First-principles data

chalcopyrite ZnSnAs2 (I-42d), on the r2SCAN+rVV10 structure / HLE17 / calculated least direct gap: 0.18 eV [measured: band gap 0.7 eV (polycrystal, thermal gap from Arrhenius slope of high-temperature conductivity)]
Na2Ga2GeS6 (Fdd2), on the r2SCAN structure / LAK / calculated least direct gap: 3.54 eV [measured: band gap 3.1 eV (orthorhombic)]
ZrCl4 (P2/c, no. 13) / HSEsol / calculated least direct gap: 5.07 eV
Na2MnGe2Se6 (I4/mcm) / optB86b-vdW / calculated least direct gap: 0.99 eV
trirutile ZnSb2O6 / HSE / calculated least direct gap: 2.85 eV [measured: band gap 3.31 eV (single crystal, 295 K, UV-vis absorption edge)]
γ-CsPbI3 / HSE06, corrected for spin-orbit coupling / calculated least direct gap: 1.16 eV
alpha-BiB3O6 / optB86b-vdW / calculated least direct gap: 4.13 eV
Sb2O3 (Fd-3m, no. 227) / PBE+D3 / calculated least direct gap: 3.31 eV [measured: Sb2O3 (orthorhombic, Pccn): optical gap 3.3 eV]
Bi2Mo3O12 (P21/c, no. 14) / r2SCAN0 / calculated least direct gap: 4.87 eV [measured: band gap 2.88 eV]
ZrS3 (P21/m, no. 11) / optB86b-vdW / calculated least direct gap: 1.20 eV [measured: smallest direct gap 2.57 eV (ZrSe3 type, single crystal, E perpendicular to b, optical absorption)]
CsCl-type TlBr (Pm-3m, no. 221), on the r2SCAN+rVV10 structure / an optimally tuned hybrid with spin-orbit coupling / calculated least direct gap: 2.78 eV [measured: smallest direct gap 3.02 eV]
CuP2 (P21/c, no. 14), on the r2SCAN structure / r2SCAN0 / calculated least direct gap: 2.32 eV
weissbergite (TlSbS2) (P-1) / BEEF-vdW / calculated least direct gap: 1.64 eV [measured: smallest direct gap 1.69 eV (300 K, reflectivity)]
K2Mn(SO4)2·2H2O (P-1), on the r2SCAN+U structure / HISS / calculated least direct gap: 7.18 eV
cotunnite (PbCl2) (Pnma, no. 62) / HSE06, corrected for spin-orbit coupling / calculated least direct gap: 4.32 eV [measured: band gap 4.88 eV (orthorhombic, 298 K)]
monoclinic MgWO4, on the r2SCAN structure / HSE / calculated least direct gap: 4.94 eV [measured: band gap 4.06 eV (wolframite, direct, optical absorption)]
SbF3 (Ama2) / revPBE / calculated least direct gap: 4.96 eV
orthorhombic LuFeO3 (Pnma) / HSE06+D3 / calculated least direct gap: 3.69 eV [measured: band gap 2.06 eV (orthorhombic perovskite, powder, UV-vis absorbance)]
tetragonal PbWO4 / HSE / calculated least direct gap: 4.71 eV [measured: band gap 4.7 eV (thermoluminescence and photocurrent)]
ZrGeTe4 (Cmc21, no. 36), on the r2SCAN+rVV10 structure / DD-RSH-CAM / calculated least direct gap: 0.78 eV
KSi2P3 (C2/c, no. 15) / HSE / calculated least direct gap: 1.78 eV
LuCd4O(BO3)3 (Cm) / r2SCAN0 / calculated least direct gap: 5.06 eV
BiSeI (Pnma, no. 62) / B3LYP (remark: it relaxed far from the starting structure) / calculated least direct gap: 2.71 eV [measured: BiSeI (Pnma): smallest direct gap 1.39 eV (film, room-temperature photoluminescence peak)]
TlSe-type TlInSe2 / DFT-LDA / calculated least direct gap: 0.22 eV [measured: smallest direct gap 1.36 eV (TlSe type, single crystal, forbidden direct transition fit, optical absorption)]
Ag5IO6 (R-3c, no. 167), on the r2SCAN structure / G0W0 from r2SCAN / calculated least direct gap: 1.23 eV [measured: band gap 1.4 eV (optical)]
CaAlSiN3 (Cc), on the r2SCAN structure / LAK / calculated least direct gap: 4.05 eV [measured: CaAlSiN3 (Cmc21): optical gap 5.3 eV (powder, absorption edge, approximate, diffuse reflection)]
LaSbS2Br2 (P21/c, no. 14) / optB86b-vdW / calculated least direct gap: 2.09 eV
ZnSeO3 (Pbca) / r²SCAN / calculated least direct gap: 4.70 eV
rutile SnO2 (P42/mnm, no. 136), on the r2SCAN structure / G0W0 from r2SCAN, plus r2SCAN's shift by spin-orbit coupling / calculated least direct gap: 3.31 eV [measured: band gap 3.5 eV (approximate)]
ThOSe (P4/nmm, no. 129), on the r2SCAN structure / B3LYP / calculated least direct gap: 2.18 eV [measured: band gap 1.65 eV (single crystal, single-crystal optical absorption)]
CdSc2S4 (Fd-3m, no. 227), on the r2SCAN structure / G0W0 from r2SCAN / calculated least direct gap: 2.56 eV [measured: band gap 2.3 eV (spinel)]
PrLuSe3 (Cmcm, no. 63) / PBE+D3 (remark: 4f levels left out) / calculated least direct gap: 0.83 eV